First-principles data

When Cs2Hg6S7 in P4_2nm, #102 (structure from r2SCAN with the rVV10 vdW correction) is calculated with DD-RSH-CAM with spin-orbit coupling, the calculated least direct gap is 1.95 eV. Experimentally, it has a band gap of 1.61 eV.
We ran r²SCAN0 on RbCuZrS3 in Cmcm, #63 and found that its calculated least direct gap is 2.41 eV. Experimentally, it has a band gap of 1.44 eV (diffuse reflectance).